First-principles data

Compound & Symmetry & Case & experiment & Method & Remark & net magnetization [μB per atom] \\
\hline
Mn-Fe-Ni compound MnFeNi₄ & Pmmm, no. 47 & - & - & AM05 & - & 1.26 \\
MnAl (manganese aluminum) & P4/mmm, no. 123 & at a pressure of 10 GPa & - & r2SCAN & - & 1.35 \\
Fe-Co compound FeCo & Amm2, no. 38 & - & FeCo (CuZn type, Pm-3m): saturation moment per atom = 2.35 μB (0 K, ordered state) & HSE06 & doubtful: it relaxed to a cell whose proportions differ from the given one's by over 8% & 2.54 \\
antiperovskite tetracobalt nitride & - & - & - & r2SCAN+rVV10 & - & 1.35 \\
Mn-Co-Pt-Ni compound MnCoPtNi & Pmmm, no. 47 & under biaxial strain of +1.5% in the (001) plane & - & HSE06 & - & 1.89 \\
VNiC (vanadium nickel carbide) & P6̄2m, no. 189 & same cell size and shape as TiNiC & - & LDA (VWN) & - & 0.00 \\
V₂Mn₃Si (vanadium manganese silicide) & R3̄m, no. 166 & - & - & PBEsol+SOC & - & 0.45 \\
Sc3CoCu2 & P2/m & - & - & PBEsol & - & 0.02 \\
Mn₂RhB₂ (manganese rhodium boride) & Cmmm, no. 65 & - & - & LDA & - & 1.01 \\
V2Co3Al & P4/mmm & - & - & HSE06 & - & 0.71 \\
CrAg5 & Cmmm & - & - & AM05 & - & 0.00 \\
Mn-Fe-Al compound MnFe₂Al & Fm3̄m, no. 225 & - & saturation moment per atom = 0.3425 μB (2 K, spontaneous magnetization) & HSE06 & not the ground state & 2.53 \\
Cs₂CaMnBr₆ (cesium calcium manganese bromide) & P3̄m1, no. 164 & - & - & r2SCAN & - & 0.50 \\
A15 iron & - & - & Fe (bcc α): saturation moment per atom = 2.2 μB & optB86b-vdW & - & 2.29 \\
Sc₂MnAgC (scandium manganese silver carbide) & P4/mmm, no. 123 & uniaxial strain ε = +1.5% along [001] & - & WC & - & 0.00 \\
Ta-Rh-Au-Mn compound TaRhAuMn & I4̄m2, no. 119 & - & - & r2SCAN & - & 0.00 \\
VSe (vanadium monoselenide) & P6₃/mmc, no. 194 & under biaxial strain of -1.6% in the (0001) plane & - & LDA & not the ground state & 0.79 \\
Fe-Al compound Fe₂Al₃ & P3̄m1, no. 164 & same cell size and shape as Fe₂Ga₃ & - & PBEsol+SOC & - & 0.72 \\
Ni-Pd compound Ni₃Pd & Fmmm, no. 69 & - & Ni0.75Pd0.25 (alloy, Fm-3m): saturation moment per atom = 0.59 μB & PBEsol & - & 0.58 \\
FeSnSi & I4/mmm & - & - & HSE06 & - & 0.72 \\
Sc-Ti-Nb-In compound Sc₄TiNbIn₆ & I4/mmm, no. 139 & - & - & optB86b-vdW & doubtful & 0.00 \\
L10 NiMn & - & - & - & WC & - & 0.00 \\
V-Mn-Zn compound VMn₂Zn & P4/mmm, no. 123 & - & - & r2SCAN & doubtful & 1.07 \\
CaCrF₆ (calcium chromium fluoride) & R3̄m, no. 166 & same cell size and shape as SrCrF₆ & - & PBEsol & - & 0.25 \\
K2InCoO4 & Cm & - & - & LDA+U & - & 0.00 \\
CuAgSe4O10 & P-1 & - & - & vdW-DF-C09 & - & 0.00 \\
Mn₂LaGe₂N & Cmmm, no. 65 & under biaxial strain of -2% in the (001) plane & - & r2SCAN & - & 0.00 \\
Mn₃Co₄Ge (manganese cobalt germanide) & I4/mmm, no. 139 & under biaxial strain of +1.6% in the (100) plane & - & r2SCAN & - & 1.64 \\
RbErTe₂ (rubidium erbium telluride) & R3̄m, no. 166 & same cell size and shape as KErTe₂ & - & LDA & - & 0.71 \\
CeCuGe & P63/mmc & +1.6% biaxial strain in the (0001) plane & unstrained CeCuGe (P63/mmc): saturation moment per atom = 0.4 μB (powder, 4.2 K, magnetization to 35 T extrapolated to zero field) & r2SCAN & doubtful: the run may have ended in a false, metastable or unconverged electronic or spin state & 0.33 \\
MnCd₂I₂Cl₄ & C2/m, no. 12 & - & - & optPBE-vdW & - & 0.56 \\
MgGdPtGe₂ (magnesium gadolinium platinum germanide) & I4̄m2, no. 119 & - & - & r2SCAN+SOC & - & 1.40 \\